LDA gives a rutile-based superlattice of TiO2 and SnO2 layered parallel to the (110) plane (3 and 1 cation planes in turn, stress-free, space group P1, the ideal rutile cell's axes a ≤ b) (remark: not checked against measurements; the rutile cell can't hold a distortion that may lower it) a lattice constant a of 4.606 Å, a b of 4.615 Å, a c-axis lattice constant of 2.990 Å, a unit-cell volume per formula unit (V/Z) of 31.78 Å³ and a maximum deviation of the cell angles from 90° of 0.6 degrees.
LDA predicts that Sr-doped polar orthorhombic Hf0.5Zr0.5O2 (Pca2₁) with Sr on 6.25% of cation sites and charge-compensating vacancies on 3.12% of O sites ((001) film, in-plane biaxial strain -2%, a single quasi-random Hf15Zr15Sr2O62 configuration) (remark: not checked against measurements) has an a of 5.115 Å, a lattice parameter b of 4.902 Å and a c-axis lattice parameter of 5.138 Å.
GGA-PBEsol predicts that rock salt-type Al0.75Sc0.25N:Ca,Hf (2.08% Ca, 2.08% Hf, relative to all cations) (fully relaxed, single Al34Sc12HfCaN48 SQS) (remark: not checked against measurements) has an a of 4.203 Å.
r²SCAN predicts that zinc blende Al0.67Sc0.33N with In on 4.17% of the cation sites (stress-free, one quasi-random Al30Sc16In2N48 cell) (remark: not checked against measurements) has an a of 4.562 Å.
r²SCAN gives Lu2Ir3Si5 (Ibam, #72) (axis convention c < a < b) a lattice constant a of 9.950 Å, a b of 11.279 Å and a c-axis lattice parameter of 5.749 Å. When it is measured, a = 9.915, b = 11.287, c = 5.722 Å (orthorhombic U2Co3Si5 type, 300 K, Ibam setting, powder XRD, on the paper's own axes).
RPBE predicts that PdBi (P63/mmc) has a lattice constant a of 4.3555 Å and a c-axis lattice parameter of 5.8257 Å. In experiments on it, a = 4.23, c = 5.69 Å (sobolevskite).
GGA-PBEsol predicts that perovskite BaTiO3 with 1 Ca substituting for Ti and 1 O vacancy per 8 formula units (minimum-energy configuration among those sampled, fully optimized, P1 symmetry, a ≤ b ≤ c in pseudocubic notation) (remark: not checked against measurements; a lower form of the perovskite cell exists; functionals give different space groups) has a lattice constant a of 3.946 Å, a b of 4.097 Å, a c-axis lattice constant of 4.130 Å, a unit-cell volume per formula unit (V/Z) of 66.77 Å³ and a mean octahedron–anion–octahedron bond angle of 169.6 degrees.
LDA predicts that the anatase polymorph of TiO2 with 2 In and 1 Mo incorporated substitutionally at Ti sites for every 8 formula units (most stable of the configurations tested, unstressed, P1 space group, axes in the ideal anatase setting with a ≤ b) (remark: not checked against measurements) has a lattice constant a of 3.783 Å, a b of 3.809 Å, a c-axis lattice constant of 9.975 Å, a unit-cell volume per formula unit (V/Z) of 35.93 Å³ and a maximum deviation of the cell angles from 90° of 0.5 degrees.
LDA predicts that AlN (wurtzite), Be content 8.33% and Si content 8.33% of cation sites (fully relaxed, single Al40Be4Si4N48 SQS) (remark: not checked against measurements) has an a of 3.056 Å and a c-axis lattice parameter of 4.891 Å.
GGA-PBEsol gives CaCu5-type YCu5 (P6/mmm) a lattice constant a of 4.9581 Å and a c-axis lattice parameter of 4.023 Å. In experiments on YCu5 (P6/mmm), a = 5.005, c = 4.097 Å (diffraction).
GGA-PBEsol gives wurtzite AlN with Mg on 8.33% of the cation sites and Hf on 8.33% of the cation sites (stress-free, one quasi-random Al40Mg4Hf4N48 cell) (remark: not checked against measurements) an a of 3.180 Å and a c-axis lattice parameter of 5.004 Å.
r²SCAN gives rock-salt Al0.67Sc0.33N with 12.5% Si substitution and 4.17% compensating cation vacancies (both per cation site) (fully relaxed, single Al24Sc16Si6N48 SQS) (remark: not checked against measurements) an a of 4.206 Å.
GGA-PBEsol gives Ba-doped polar orthorhombic Hf0.5Zr0.5O2 (Pca2₁) with Ba on 3.12% of cation sites and charge-compensating vacancies on 1.56% of O sites ((111) film, in-plane biaxial strain +2%, a single quasi-random Zr16Hf15BaO63 configuration) (remark: not checked against measurements) an a of 5.307 Å, a lattice parameter b of 5.081 Å and a c-axis lattice parameter of 5.113 Å.
r2SCAN+rVV10 predicts that Mg-doped zinc-blende ZnO (4.17% of cations replaced) (fully relaxed, single Zn46Mg2O48 SQS) (remark: not checked against measurements) has an a of 4.539 Å.
LDA predicts that Dy-doped zinc-blende AlN (33.3% of cations replaced) (fully relaxed, single Al32Dy16N48 SQS) (remark: not checked against measurements) has an a of 4.614 Å.
r2SCAN+rVV10 predicts that zinc blende Al0.75Sc0.25N with Mg on 18.8% of the cation sites and compensating vacancies on 6.25% of the N sites (stress-free, one quasi-random Al27Sc12Mg9N45 cell) (remark: not checked against measurements) has an a of 4.581 Å.